First-principles data

## CsHgSb (P63/mmc)
PET-MAD-S 1.6+D3(BJ) (machine-learned potential) results
volume: 39.7 Å³ per atom

## Ga4NAs2Sb (Pmm2)
PET-OMAD-S (machine-learned potential) results
volume: 20.5 Å³ per atom

## Pt3Pd4NiSi8 (Pm, no. 6)
MACE-MPA-0 (machine-learned potential) results
volume: 14.6 Å³ per atom

## enargite Cu3AsS4, (001) plane strained biaxially by -1.5%
PET-MAD-S 1.6 (machine-learned potential) results
volume: 17.7 Å³ per atom
experiment: unstrained Cu3AsS4 (Pmn21): volume = 18.37 Å³/atom (diffraction)

## Mg3Cd2O5 (Immm, no. 71)
LDA results
volume: 10.7 Å³ per atom

## CoNiCu (I4mm, no. 107), (100) plane strained biaxially by -2%
PBEsol results
volume: 10.4 Å³ per atom

## AuCuSnBi (P3m1)
PBE results
volume: 22.9 Å³ per atom

## WMoS4 (P-6m2, no. 187)
optB88-vdW results
volume: 18.3 Å³ per atom